Computed values

| formula | symmetry | case | theory | cell volume per atom [Å^3/atom] | expt. |
|---|---|---|---|---|---|
| CrZrWN3 | P3m1 | - | r2SCAN+rVV10 | 10.1 | - |
| Fr2TlInCl6 | Fm-3m, no. 225 | - | r²SCAN | 34.5 | - |
| PbCd3Se3S | Cm, no. 8 | - | GGA-PBEsol | 29.5 | - |
| Fe5Ga | C2/m, no. 12 | +0.8% [010] uniaxial strain | HSE | 12.7 | - |
| BiCrO3 | R3c, no. 161 | - | GGA-PBEsol | 11.6 | BiCrO3 (C2/c): volume 11.78 Å³/atom (7 K, diffraction) |
| Hg2CdSeTe2 | Cm, no. 8 | - | Stillinger-Weber (force field) | 31.8 | - |
| CuAuSn | I4mm, no. 107 | - | r²SCAN | 17.9 | - |
| CrMoNi8 | P4/m, no. 83 | - | GGA-PBEsol | 10.8 | - |
| Au3Ag2 | C2/m, no. 12 | - | EAM (force field) | 16.8 | - |
| Zr2MoAu | Fm-3m | +2% biaxial strain in the (001) plane | MS-PBEl | 19.3 | - |
| Ta2NbMn3Co3Ga3 | Imm2, no. 44 | - | MACE-MPA-0 (machine-learned potential) | 13.4 | - |
| CaYAsS | R3m, no. 160 | - | PET-OMAD-S (machine-learned potential) | 23.3 | - |